Calculated properties

At the PBE level, hcp Ni (remark: without LO-TO splitting) shows an ω_max(Γ) of 283 cm^-1.
According to PBE, lanthanum iron scandium oxide (La₂FeScO₆) in P4/mmm, #123 has a formation energy per atom of -2.8 eV atom⁻¹.
At the PET-OMAD-S (machine-learned potential) level, zirconium tin selenide (ZrSnSe₄) in Cmmm, #65 (6 GPa) shows a volume of 24 Å3/atom.
According to LDA, rock-salt AgCl in Fm3̄m, #225 (+1% isotropic strain within the (001) plane) (remark: without LO-TO splitting) has an ω_max(Γ) of 148 cm^-1. Measurements on unstrained AgCl (Fm-3m) find a highest zone-centre phonon of 119 cm⁻¹ (25 K, far-infrared reflection).
According to RPBE, Zn₄GeSiO₈ in I4̄, #82 (remark: doubtful: it includes the strain energy of another functional's geometry) has a formation energy per atom of -1.6 eV atom⁻¹.
According to rVV10, titanium tantalum vanadium carbide (Ti₄Ta₃VC₈) in C2/m, #12 (-2.4% strain applied along the [001] axis) has a theoretical energy gap of 0.0 eV.
According to SevenNet-l3i5 (machine-learned potential), PbCsCl₂Br perovskite in P4/mmm, #123 has an elastic modulus C44 of 4.09 GPa, a Poisson's ratio (Voigt–Reuss–Hill average) of 0.314, a polycrystalline P-wave velocity of 2.719 km s⁻¹, a transverse wave speed c_T in a polycrystalline solid of 1.415 km s⁻¹ and a Θ_D (elastic) of 138.3 K.
According to MACE-MPA-0 (machine-learned potential), bismuth antimonide (BiSb₇) in R3m, #160 has a volume of 33 Å3/atom.
According to PET-OMat-S (machine-learned potential), FePt₂Mn intermetallic in Pmmm, #47 (remark: not the ground state; without LO-TO splitting) has an ω_max(Γ) of 236 cm^-1.
According to PBE, Sc2Ge2O5 in P-3m1 has a theoretical minimum direct band gap of 0.975 eV.
At the r2SCAN level, C in R3̄m, #166 (initialized in form 1 of R3̄m) (remark: doubtful: it includes the strain energy of another functional's geometry) shows a total energy with respect to the P63/mmc structure of 1.48 meV per atom.
According to PBE, lanthanum oxide (La₂O₃) in R3̄c, #167 has a D_calc of 6.044 g/cm³, a mean nearest-neighbour distance of 2.410 Å, an a-axis lattice constant of 6.261 Å, a unit cell dimension c of 15.82 Å and a min. NN distance for La of 2.410 Å. Experiment gives La2O3 (hexagonal, P-3m1) a density of 6.51 g/cm³ (X-ray).
At the PBE level, Zr3CN in R-3 (+0.8% uniaxial strain along [0001]) shows a density of states within about 0.2 eV of the Fermi energy of 0.722 states/eV per atom.
According to PBEsol, Al₄GeO₈ in C2/m, #12 has a D_calc of 3.953 g/cm³, a mean nearest-neighbour distance of 1.801 Å, an a-axis lattice constant of 11.73 Å, a unit-cell parameter b of 2.925 Å, a unit cell dimension c of 9.162 Å and a cell angle beta (conventional cell) of 124.4 degrees. In the lab, Al4GeO8 (phase not stated) shows a density of 3.63 g/cm³.
At the PBE level, high-temperature clinoenstatite (MgSiO₃) (+0.75% isotropic strain within the (001) plane) shows an a-axis lattice constant of 10.27 Å, a unit-cell parameter b of 8.920 Å, a unit cell dimension c of 5.365 Å, a D_calc of 2.951 g/cm³, a mean nearest-neighbour distance of 1.713 Å and a shortest Si–neighbor distance in the first coordination shell of 1.609 Å. Experiment gives unstrained MgSiO3 (phase not stated) a density of 3.18 g/cm³ (given as specific gravity).
According to PBEsol, HfVCSi in R3m has an a-axis lattice constant of 3.087 Å, a unit cell dimension c of 19.43 Å, a D_calc of 8.373 g/cm³, a mean nearest-neighbour distance of 2.236 Å, a shortest Si–neighbor distance in the first coordination shell of 2.606 Å and a maximum first-shell bond length around silicon of 3.087 Å.
According to rVV10, BiSeBr in Pnma (on the lattice of BiSBr) has a frequency of the lowest Γ-point optical mode (negative values denote imaginary frequencies) of 25.97 cm^-1.
According to PBEsol, zirconium hafnium oxide (ZrHfO₄) in P4̄m2, #115 has a volume of 11 Å3/atom.
According to rev-vdW-DF2, Ta₂N₂PF in Pc, #7 has a volume of 13 Å3/atom.
At the PET-MAD-S 1.6 (machine-learned potential) level, L10 GaTi (+2.4% isotropic strain within the (001) plane) shows a volume of 16 Å3/atom.
According to SevenNet-l3i5 (machine-learned potential), Ag₂TlAsO₄ in I4̄2m, #121 has a frequency of the lowest Γ-point optical mode (negative values denote imaginary frequencies) of -26.42 cm^-1.
According to PBE0@PBE, InYAl2N4 in Pm has a theoretical energy gap of 2.9 eV.
According to PBE0@PBE, an isolated sheet of Sb₂Ge₃O₉ (uniaxially strained in-plane by +1%, normal to a shortest lattice vector) has a theoretical energy gap of 6.3 eV.
According to PBE, HgZnSeTe in Pmm2, #25 (in the unit cell of CdHgSeTe) has a bulk modulus K of 24 GPa.